DFT results

Formula & Symmetry & System & Method & Remark & Result & observed \\
\hline
Zn₂CaAs₂ & P3̄m1 & - & PBE0 & - & calculated band gap 1.86 eV & - \\
Cu₂AgPt & Fm3̄m & - & MACE-MPA-0 (machine-learned potential) & - & formation enthalpy -0.04 eV atom⁻¹ & - \\
PtCa₂H₄ & I4/mmm & - & PET-OMAD-S (machine-learned potential) & - & incompressibility 56 GPa & - \\
In2SiS & R-3m & - & PET-MAD-S 1.6 (machine-learned potential) & - & cell volume per atom 21.8 Å^3/atom & - \\
3R-WS2 & R3m & +1.2% uniaxial strain along [1-100] & r²SCAN+D3(BJ) & - & cell volume per atom 18.1 Å^3/atom & unstrained WS2 (R3m): volume 17.74 Å³/atom (diffraction) \\
In₄GeSb₂Te & I4̄2m & - & HSE06 & - & calculated band gap 0.29 eV & - \\
AlCu₂Rh & P4/mmm & - & r²SCAN+SOC & - & formation enthalpy -0.46 eV atom⁻¹ & - \\
TaIrAuNi & I-4m2 & - & LDA & doubtful: it includes the strain energy of another functional's geometry & formation enthalpy -0.30 eV atom⁻¹ & - \\
Sc₂O₂S & P3̄m1 & (0001) plane strained biaxially by +3% & MACE-MPA-0+D3(BJ) (machine-learned potential) & - & strain-induced change in total energy 19.28 meV atom⁻¹; mean in-plane stress σ_∥ (positive = tensile) 7.423 GPa & - \\
Al₂Zn₂Sr & P4/mmm & - & r²SCAN & - & ρ × λ parallel to the c axis 18.96 10⁻¹⁶ Ω m² & - \\
Rh₂As₂SeS & P2₁ & - & PBEsol & - & VRH shear modulus G 94.04 GPa; polycrystalline Young's modulus (Hill) 235.5 GPa; ω_max(Γ) of the simulation cell 355.6 1/cm; alloy formation enthalpy from the P213 parent compounds RhAsS and RhAsSe 12.56 meV atom⁻¹; VRH Poisson's ratio 0.252; polycrystalline P-wave velocity 6.042 km s⁻¹ & - \\
Al₂ScYN₄ & P4mm & - & LC-ωPBE & - & calculated band gap 6.12 eV & - \\
RbZnP & P-6m2 & - & PBEsol & - & lowest q = 0 optical phonon frequency ν_opt (minus sign if imaginary) 79.63 1/cm & - \\
In₂Ti₆C & P4/mmm & - & MACE-MPA-0 (machine-learned potential) & - & C44 83.50 GPa; VRH Poisson's ratio 0.278; polycrystalline P-wave velocity 5.532 km s⁻¹; polycrystalline transverse sound velocity 3.065 km s⁻¹; Debye temperature from elastic constants 400.0 K & - \\
ZnInF₃ & Pm3̄m & - & r²SCAN & - & orientationally averaged effective hole mass (harmonic average) 1.492 mₑ & - \\
CuC₂NH₂Br & P1̄ & (010) plane strained biaxially by +2.4% & HSE06+D3(BJ) & - & cell volume per atom 13.5 Å^3/atom & unstrained CuC2NH2Br (P-1): volume 13.89 Å³/atom (120 K, diffraction) \\
Si₄C₃Ge & Pmm2 & under 12 GPa & HSE06 & - & lowest q = 0 optical phonon frequency ν_opt (minus sign if imaginary) 146.0 1/cm & - \\
MgCa₂Sr₂Ba & I4̄m2 & - & MACE-MPA-0 (machine-learned potential) & - & incompressibility 14 GPa & - \\
Co₃IrTa₂ & R3̄m & - & PBEsol & - & magnetic moment per atom 0.24 μB/atom & - \\
CuNiSr₂Sb₂ & P6̄m2 & - & PBEsol & - & formation enthalpy -0.67 eV atom⁻¹ & - \\
PbAgSeI & R3m & - & PBE0 & - & calculated smallest direct gap 2.729 eV & - \\
YTa3Al8 & R3m & - & MACE-MPA-0 (machine-learned potential) & - & C44 81.99 GPa; VRH Poisson's ratio 0.275; polycrystalline P-wave velocity 6.155 km s⁻¹; polycrystalline transverse sound velocity 3.427 km s⁻¹; Debye temperature from elastic constants 444.2 K & - \\
Ir₃Rb₂CsSe₆ & Cm & - & HSE06 & - & lowest q = 0 optical phonon frequency ν_opt (minus sign if imaginary) 63.12 1/cm & - \\
MgBa & Pm3̄m & - & HSE03 & - & density of electronic states g(E) within roughly 0.2 eV on either side of the Fermi level 0.738 states/eV per atom; mean Fermi velocity ⟨v_F⟩ 5.761 10⁵ m/s & - \\
CdCaSi₂N₄ & I4̄ & - & PBEsol & without LO-TO splitting & highest phonon wavenumber at q = 0 (without LO–TO splitting) 905 1/cm & - \\
CaMgAsH & P4/nmm & - & PBEsol & - & incompressibility 46 GPa & - \\
RhTa & P4/mmm & - & PBEsol+SOC & - & formation enthalpy -0.47 eV atom⁻¹ & - \\
WP₂ & Cmc2₁ & under +2.25% shear between [010] and [100] & r²SCAN & - & electron-phonon coupling constant λ 0.191; electron mean free path at 300 K 16.39 nm & - \\
CuPtZr₄ & I422 & - & EAM (force field) & - & cell volume per atom 19.6 Å^3/atom & - \\
AlInTe₃ & C2/m & - & MACE-MPA-0+D3(BJ) (machine-learned potential) & - & lowest q = 0 optical phonon frequency ν_opt (minus sign if imaginary) 32.73 1/cm & - \\
NiPd₅ & P4/mmm & - & HSE06 & doubtful: the run may have ended in a false, metastable or unconverged electronic or spin state & density of electronic states g(E) within roughly 0.2 eV on either side of the Fermi level 0.467 states/eV per atom; spin polarization near the Fermi level -62.26 %; largest atomic spin magnetic moment 1.395 μB & - \\
Cs₂GeP₂ & Ibam & (100) plane strained biaxially by -2.4% & HSE06 & - & longest Ge bond length in the first coordination shell 2.346 Å; lattice strain Δd/d_0 of the (100) planes 2.101 % & - \\